Simulation summary

1. Zn-Cu compound Zn2Cu (space group P4/nmm, No. 129), -1.2% biaxial strain in the (001) plane: DFT (PBEsol) density of states within about 0.2 eV of the Fermi energy 0.219 states/eV per atom
2. Co-Pt-Ni compound Co3Pt3Ni2 (space group Fmmm, No. 69): PET-OMat-S (machine-learned potential) (remark: doubtful: the cell and its end members may not have kept one structure) Co3Ni–Pt3Ni mixing energy (Pm-3m endmembers as reference) -33.73 meV per atom
3. NH4Cl (space group P-43m): HSE06+BSE lowest direct exciton binding energy 0.765 eV, spectral position of the lowest-energy bright exciton 5.780 eV, refractive index at 589 nm including excitonic effects 1.772 [lab value: NH4Cl (solid, Pm-3m): refractive index 1.64 (single crystal, visible region)]
4. Nb-V-Fe compound NbVFe (space group Imma, No. 74): DFT (PBEsol) (remark: without LO-TO splitting) top zone-centre optical mode 384 cm⁻¹
5. VMn3Ge2C2 (space group P3m1): SevenNet-l3i5 (machine-learned potential) ΔEf -0.2 eV per atom
6. Ir-Cu-Al compound IrCuAl3 (space group I4mm, No. 107): optB88-vdW ΔEf -0.4 eV per atom
7. HfW2C2 (space group R-3m): optB88-vdW (remark: doubtful: it includes the strain energy of another functional's geometry) ΔEf -0.5 eV per atom
8. ordered GaAs0.75Sb0.25 (space group P-4m2, No. 115): DFT (PBEsol) average volume per atom 24 A^3/atom
9. Sn7Ge6Si3 (space group Pm): SevenNet-l3i5 (machine-learned potential) Debye characteristic temperature from elastic data 213.8 K
10. zirconium titanium vanadium arsenide (Zr2TiVAs2) (space group Immm, No. 71): HSE06 hybrid DFT (remark: doubtful) ZrTiAs–ZrVAs mixing energy (I4/mmm endmembers as reference) -29.14 meV per atom
11. BaAu2AgZn2 (space group P-3m1): WC ΔEf -0.4 eV per atom
12. NaO (disodium peroxide) (space group C2/m, No. 12): r2SCAN meta-GGA average ε∞ 2.317, directionally averaged long-wavelength refractive index 1.522
13. palladium copper antimonide (PdCuSb2) (space group P-3m1, No. 164): DFT (PBEsol) (remark: without LO-TO splitting) top zone-centre optical mode 222 cm⁻¹
14. Rb2TeCl6 (rubidium hexachlorotellurate(IV)) (space group I4/m, No. 87): r2SCAN meta-GGA average volume per atom 30 A^3/atom [lab value: Rb2TeCl6 (Fm-3m): volume 29.77 Å³/atom (diffraction)]
15. CuAlSn2O6 (space group R3): DFT (PBEsol) ΔEf -1.7 eV per atom
16. ZrPd5 (space group Cmmm): r2SCAN meta-GGA average volume per atom 16 A^3/atom
17. H6O2ICl (space group R3m, No. 160), -1% biaxial strain in the (0001) plane: r²SCAN+D3(BJ) calculated band gap 5.1 eV
18. HfNb3Ga2N2 (space group P3m1): DFT (PBEsol) density of states within about 0.2 eV of the Fermi energy 0.513 states/eV per atom, Hill-averaged shear modulus GH 91.08 GPa, aggregate Young's modulus Y (VRH) 233.9 GPa, elastic constant C11 271.2 GPa, elastic constant C12 94.02 GPa, elastic constant C13 159.6 GPa
19. BaMg2SeS2 (space group Immm, No. 71): r2SCAN meta-GGA minimum optical phonon frequency ω_min at the Γ point (imaginary modes negative) 53.61 cm⁻¹, average ε∞ 4.827, directionally averaged long-wavelength refractive index 2.197
20. Ca-La-Pd-Cu compound CaLaPdCu (space group Amm2, No. 38): DFT (PBEsol) minimum optical phonon frequency ω_min at the Γ point (imaginary modes negative) 92.26 cm⁻¹, λe-ph 0.374, electron mean free path λ (300 K) 5.558 nm
21. L12 yttrium trialuminide: vdW-DF-cx ΔEf -0.5 eV per atom [lab value: YAl3 (P63/mmc): formation enthalpy -186 kJ/mol (give or take 0.019, at 298 K, by high-temperature Calvet calorimetry)]
22. In3Te2S2 (space group C2/m, No. 12): DFT (PBEsol) density of states within about 0.4 eV of the Fermi energy 0.249 states/eV per atom, maximum zone-centre vibrational frequency of the computational cell 221.0 cm⁻¹
23. LaNbO4 (lanthanum orthoniobate) (space group Cmc21, No. 36): r2SCAN meta-GGA average volume per atom 14 A^3/atom [lab value: LaNbO4 (C2/c): volume 13.85 Å³/atom (diffraction)]
24. Al4SbBi3 (space group P-43m): AM05 speed of sound (longitudinal, polycrystalline) 3.728 km s⁻¹, polycrystalline shear wave velocity 2.117 km s⁻¹, Debye characteristic temperature from elastic data 220.9 K
25. ordered Hg0.5Zn0.5S (space group Pmn21, No. 31): DFT (PBEsol) Debye characteristic temperature from elastic data 232.1 K
26. BaCu2TiS3Se (space group P1, No. 1): SCAN0 calculated Eg (direct) 2.804 eV
27. Ta-Rh compound Ta4Rh3 (space group P6/mmm, No. 191): PET-OMat-S (machine-learned potential) bulk modulus B0 222 GPa
28. Sn-Au-Ag-In compound SnAuAgIn (space group I-4m2, No. 119): MACE-MPA-0 (machine-learned potential) minimum optical phonon frequency ω_min at the Γ point (imaginary modes negative) 33.65 cm⁻¹
29. La2GaAl2Ge (space group P-6m2): SevenNet-0 (machine-learned potential) bulk modulus B0 64 GPa
30. Mg2LiNi (space group P4/mmm): HSE06 hybrid DFT calculated band gap 0.0 eV
31. potassium silver tin selenide (KAg3SnSe4) (space group P-43m, No. 215): DFT (PBEsol) direction-averaged hole mass mh (harmonic mean) 0.707 m_e, elastic constant C11 29.57 GPa, elastic constant C12 22.95 GPa, elastic constant C44 -3.37 GPa
32. Pt-Ga compound PtGa (space group P63/mmc, No. 194): DFT (PBEsol) ρ0 × λ (∥ c) 26.77 10⁻¹⁶ Ω m²